Simulation summary

MoN [P63/mmc, hexagonal] by r2SCAN meta-GGA -> density of states within about 0.2 eV of the Fermi level 0.353 states/eV per atom
Sc2MgS4 [R3m] by r2SCAN meta-GGA (remark: without LO-TO splitting) -> highest zone-center phonon frequency 423 cm-1
RhCu2Ga [P4/mmm] by r2SCAN meta-GGA -> lattice constant a 3.598 Å, density 9.836 g/cm³, mean distance to the nearest neighbour 2.544 Å, shortest distance from Cu to its first shell of neighbours 2.544 Å, longest distance from Cu to its first shell of neighbours 2.656 Å
Nb2Ti2CN3 [P2/m, monoclinic] by SevenNet-0 (machine-learned potential) -> bulk modulus 269 GPa
Cd4Pb2Se5Te [P3m1, trigonal], at p = 0.5 GPa by HSE06 hybrid DFT -> calculated band gap 0.97 eV
A15 Mo3Al by HSE06 hybrid DFT -> density of states within about 0.2 eV of the Fermi level 0.374 states/eV per atom
SbTe5 [P2/m, monoclinic], (001) plane strained biaxially by +2% by r2SCAN meta-GGA (remark: without LO-TO splitting) -> highest zone-center phonon frequency 143 cm-1
RuPdAl2 [P4/mmm, tetragonal] by DFT-LDA -> calculated band gap 0.00 eV
LaPO4 [I41/a, tetragonal] by SevenNet-l3i5 (machine-learned potential) -> bulk modulus 132 GPa; vs measured: LaPO4 (P21/c): bulk modulus 117 GPa (polycrystal)
RuCu [P4mm, tetragonal] by vdW-DF -> density of states within about 0.2 eV of the Fermi level 1.079 states/eV per atom
InGa2Sb2As [Imm2, orthorhombic] by PBE0+SOC -> calculated band gap 0.98 eV
Hf3TiTa4Ge4 [I4mm] by DFT-LDA (remark: doubtful: it includes the strain energy of another functional's geometry) -> formation energy -0.56 eV/atom
Ba2YAg5S6 [C2/m, monoclinic] by HLE17 -> calculated smallest direct gap 2.269 eV
CaZn2Cu4 [I4/mmm, tetragonal] by PET-OMAD-S (machine-learned potential) -> elastic constant C44 29.29 GPa, Poisson's ratio (Hill average) 0.325, longitudinal speed of sound in a polycrystal 4.471 km/s, transverse speed of sound in a polycrystal 2.275 km/s, elastic Debye temperature 313.2 K
RbAuF6 [R-3m, rhombohedral] by optPBE-vdW -> volume 16.8 Å³/atom
Ag3SO4F [P-43m, cubic] by DFT (PBEsol) -> calculated band gap 0.58 eV
NbRu2Cu [Fm-3m, cubic] by r2SCAN meta-GGA -> density of states within about 0.2 eV of the Fermi level 1.147 states/eV per atom, mean Fermi velocity 3.251 10⁵ m/s, Drude plasma energy (mean over directions) 5.474 eV, resistivity times mean free path, ρλ (mean over directions) 6.953 10⁻¹⁶ Ω m²
LaScNi2Sn2 [P-3m1], at 2 GPa by PET-OMAD-S (machine-learned potential) (remark: without LO-TO splitting) -> highest zone-center phonon frequency 228 cm-1
BeCd4STe4 [Imm2, orthorhombic] by r2SCAN meta-GGA -> formation energy -0.54 eV/atom
ScLaInSn [F-43m, cubic] by HSE06 hybrid DFT -> formation energy -0.54 eV/atom
ZrRh2Ag [P4/mmm] by rev-vdW-DF2 -> volume 16.2 Å³/atom
TiAuZnGa [Pmmm, orthorhombic] by optB86b-vdW -> density of states within about 0.2 eV of the Fermi level 0.593 states/eV per atom, mean Fermi velocity 4.229 10⁵ m/s
W5Cr [P4/mmm, tetragonal] by HISS -> density of states within about 0.2 eV of the Fermi level 0.302 states/eV per atom, shear modulus (Hill average) 175.0 GPa, Young's modulus (Hill average) 447.4 GPa, elastic constant C11 601.2 GPa, elastic constant C12 202.7 GPa, elastic constant C13 203.1 GPa
SrIrRhS6 [P312, trigonal] by AM05 -> volume 20.1 Å³/atom
In5PAs2Sb2 [R3m] by r2SCAN meta-GGA -> density of states within about 0.2 eV of the Fermi level 0.032 states/eV per atom
Hf4CuC2S [P-6m2] by optB88-vdW -> density of states within about 0.2 eV of the Fermi level 0.614 states/eV per atom
TaV2Ir3Rh3Zn3 [Imm2, orthorhombic] by MACE-MPA-0 (machine-learned potential) -> bulk modulus 233 GPa
Ti3TaIr2 [Cmmm, orthorhombic] by PET-OMAD-S (machine-learned potential) -> formation energy -0.63 eV/atom
Li2HfI6 [P-31m, trigonal] by r2SCAN+rVV10 -> formation energy -1.47 eV/atom
La2OCl [R-3m] by LAK -> formation energy -2.45 eV/atom
W2IrRu [Cmmm] by DFT (PBEsol) -> phonon-limited resistivity at 300 K 10.6 μΩ cm
MoCr7 [I4/mmm, tetragonal] by SCAN+rVV10 -> calculated band gap 0.00 eV